{"compound": "Sr2CaTeO6", "space_group": "P21/c", "expt.": "band gap = 3.75 eV (monoclinic double perovskite, ceramic, UV-vis diffuse reflectance)", "method": "an optimally tuned hybrid with spin-orbit coupling", "computed energy gap [eV]": 6.43}
{"compound": "rhombohedral Al2 Ge1 Mg1 O6", "space_group": "R3", "method": "G0W0 from r2SCAN", "computed difference between the direct and fundamental G0W0 band gaps without excitonic effects [eV]": 0.04}
{"compound": "trigonal calcium magnesium nitride (CaMg2N2)", "space_group": "P-3m1", "method": "r2SCANh", "magnetization M [μ_B/atom]": 0.00}
{"compound": "triclinic Ca1 H4 O6", "space_group": "P-1", "method": "r2SCAN", "formation energy [eV atom⁻¹]": -0.93}
{"compound": "trigonal Li1 Mn2 N3", "space_group": "P3112", "method": "r2SCAN", "max. atomic moment [μB]": 2.50, "volume magnetization μ0M [T]": 0.00, "spin polarization ratio at the Fermi energy (absolute value) [%]": 0.0, "energy of the lowest non-ferromagnetic order relative to the ferromagnetic state [meV per magnetic atom]": -38.2}
{"compound": "Heusler Ni2ZrIn", "method": "r2SCAN", "shear modulus [GPa]": 58.8, "Young's modulus of elasticity [GPa]": 157}
{"compound": "rhombohedral Cl2 Na1 Tl1", "space_group": "R-3m", "method": "r2SCAN+rVV10", "formation energy [eV atom⁻¹]": -1.65}
{"compound": "thortveitite-type magnesium pyroarsenate", "expt.": "density = 4.004 g/cm³ (thortveitite type, X-ray density)", "method": "HSE06", "computed smallest valence-to-conduction band separation at the same k-point [eV]": 5.58, "D_calc [g/cm^3]": 3.96, "energy above the convex hull of competing phases [meV/atom]": -4}